Computed values

At the HSE06 level, CsIrS2 (cesium iridium sulfide) (space group No. 160) shows an incompressibility of 76 GPa. According to r²SCAN+D3(BJ), C26H20N2O4Se4 (space group C2/c) has a volume of 11.1 Å³ per atom. According to TM, AgInSeTe (space group R3m, no. 160) ((0001) plane strained biaxially by +2.4%) has a volume of 31.2 Å³ per atom. At the r2SCAN level, Ag<sub>2</sub>AuSn (space group P3m1, no. 156) (remark: doubtful) shows an average v<sub>F</sub> of 11.12 10⁵ m/s. At the PBEsol level, ZrSiC<sub>2</sub> (space group P3m1, no. 156) ((0001) plane strained biaxially by -0.75%) shows a strain energy of 1.497 meV per atom and a mean in-plane stress (negative in compression) of -2.206 GPa. At the r2SCAN level, Hg<sub>2</sub>Be<sub>3</sub>S<sub>4</sub>Se (space group I-4m2, no. 119) shows a Debye temperature from elastic constants of 312.8 K. At the r2SCAN level, Sr<sub>3</sub>Cu<sub>2</sub>O<sub>5</sub> (space group Immm, no. 71) shows an enthalpy of formation of -2.18 eV/atom. At the HSE06 level, LaDyCu2Si2 (space group P-3m1) (remark: doubtful) shows a density of states N(E) averaged over approximately E<sub>F</sub> ± 0.2 eV of 0.736 states/eV per atom. According to r2SCAN, ordered Mg<sub>0.5</sub>Zn<sub>0.25</sub>Hg<sub>0.25</sub>Se (space group Cm, no. 8) (ε_[100] = +1%, uniaxial) has a strain energy of 0.526 meV per atom and an applied uniaxial stress (σ > 0 for tension) of 0.665 GPa. According to PBEsol, Hf<sub>3</sub>Pt<sub>2</sub>NiAl<sub>3</sub> (space group P-62m, no. 189) (ε_[0001] = +1.6%, uniaxial) has a density of states N(E) averaged over approximately E<sub>F</sub> ± 0.2 eV of 0.340 states/eV per atom, a strain energy of 1.506 meV per atom and an applied uniaxial stress (σ > 0 for tension) of 1.357 GPa. According to rev-vdW-DF2, HfZrSnS3Se3 (space group Cm) (on the lattice of HfZrTiS3Se3) (remark: doubtful: the gap is so narrow that the bands may be crossed or inverted) has a calculated direct band gap of 0.595 eV. At the PET-MAD-S 1.6+D3(BJ) (machine-learned potential) level, perfluoropentacene (C<sub>22</sub>F<sub>14</sub>) (space group P2<sub>1</sub>/c, no. 14) ((010) plane strained biaxially by -1%) shows a volume of 10.9 Å³ per atom. As measured, unstrained C22F14 (P21/c) has a volume of 11.07 Å³/atom (173 K, diffraction). At the r²SCAN+rVV10 level, C<sub>18</sub>H<sub>10</sub>Cl<sub>2</sub>N<sub>2</sub>O<sub>4</sub> (space group P2<sub>1</sub>/c, no. 14) (external pressure of 6 GPa) shows a volume of 8.3 Å³ per atom. Measurements on C18H10Cl2N2O4 (P21/c) at ambient pressure find a volume of 10.73 Å³/atom (300 K, diffraction). At the HSE06 level, CsAgPtF<sub>6</sub> (space group P312, no. 149) shows a calculated band-gap energy of 4.11 eV. According to HSE06, Pd<sub>2</sub>Au<sub>2</sub>Al (space group I4/mmm, no. 139) has a calculated band-gap energy of 0.00 eV. According to LDA, Pd5Mn (space group Cmmm) has a net magnetization of 0.81 Bohr magnetons per atom.